First-principles data

According to vdW-DF-cx, Mn1 Na2 Se4 Sn1 (space group I-4, No. 82) (remark: doubtful: it includes the strain energy of another functional's geometry) has a heat of formation of -0.66 eV atom⁻¹.
Experimentally, TiNi2In (Fm-3m) has a formation enthalpy of -114 kJ/mol (298 K, direct reaction calorimetry). At the PET-OMat-S (machine-learned potential) level, TiNi2In (space group P4/mmm) shows a heat of formation of -0.32 eV atom⁻¹.
At the LDA level, B1 In2 La1 Os2 (space group P4/mmm, No. 123) (remark: doubtful: it includes the strain energy of another functional's geometry) shows a heat of formation of -0.19 eV atom⁻¹.
According to SCAN, As1 In8 N2 P3 Sb2 (space group C2, No. 5) (remark: doubtful: it includes the strain energy of another functional's geometry) has a heat of formation of -0.14 eV atom⁻¹.
According to PET-OMAD-S (machine-learned potential), Ag4 Ba2 P1 Sn3 (space group P-4m2, No. 115) has a heat of formation of -0.37 eV atom⁻¹.
At the HSE06 level, Cd2 S3 Se1 Zn2 (space group R3m, No. 160) shows a heat of formation of -0.80 eV atom⁻¹.
At the r²SCAN level, PtCu15 (space group P-6m2) shows a heat of formation of -0.02 eV atom⁻¹.
According to r2SCAN+rVV10, Ni4In (space group Imma) has a heat of formation of 0.00 eV atom⁻¹.
At the r²SCAN level, Li1 O6 Ru1 Sr2 (space group I4/m, No. 87) shows a heat of formation of -2.08 eV atom⁻¹.
At the GGA-PBEsol level, Al1 Cd2 N1 S2 (space group Cmc21, No. 36) shows a heat of formation of -0.71 eV atom⁻¹.
At the GGA-PBEsol level, Sr3ZrFe2O9 (space group P4/mmm) shows a heat of formation of -2.48 eV atom⁻¹.
At the r2SCAN+rVV10 level, Al1 Ge2 Mo2 Pd3 W1 (space group Pm, No. 6) (remark: doubtful: it includes the strain energy of another functional's geometry) shows a heat of formation of -0.05 eV atom⁻¹.
At the HSE06+D3(BJ) level, C18H10Se2 (space group P21/c, No. 14) shows a heat of formation of 0.06 eV atom⁻¹.
According to HSE06+D3(BJ), Pt2 S6 Se1 Te1 V2 (space group P1, No. 1) (ferromagnetic) has a heat of formation of -0.74 eV atom⁻¹.
According to r²SCAN, Gd2 Mo1 O6 (space group I-42m, No. 121) has a heat of formation of -3.12 eV atom⁻¹.
According to LDA, In5 Sn3 (space group P4/mmm, No. 123) has a heat of formation of 0.01 eV atom⁻¹.
At the r²SCAN level, MoCu (space group Pmma) shows a heat of formation of 0.25 eV atom⁻¹.
According to r²SCAN, Sc8AsP5S2 (space group Immm) has a heat of formation of -1.86 eV atom⁻¹.
According to LDA, Au12Zn3Sn (space group P4/mmm) (remark: doubtful: it includes the strain energy of another functional's geometry) has a heat of formation of -0.09 eV atom⁻¹.
According to LAK, Bi1 Cd1 P1 (space group C2, No. 5) (remark: doubtful: it includes the strain energy of another functional's geometry) has a heat of formation of 0.04 eV atom⁻¹.
At the r2SCAN+D3(BJ) level, Al4 As1 B1 P4 (space group I-4, No. 82) (remark: doubtful: it includes the strain energy of another functional's geometry) shows a heat of formation of -0.55 eV atom⁻¹.
At the vdW-DF level, Mg1 Se4 Zn3 (space group Cm, No. 8) (remark: doubtful: it includes the strain energy of another functional's geometry) shows a heat of formation of -0.92 eV atom⁻¹.
At the MS-B86bl level, Ag8 Ta1 Zr1 (space group C2/m, No. 12) shows a heat of formation of 0.07 eV atom⁻¹.
According to GGA-PBEsol, Ba2 Ir1 O4 (space group P2/m, No. 10) has a heat of formation of -1.79 eV atom⁻¹.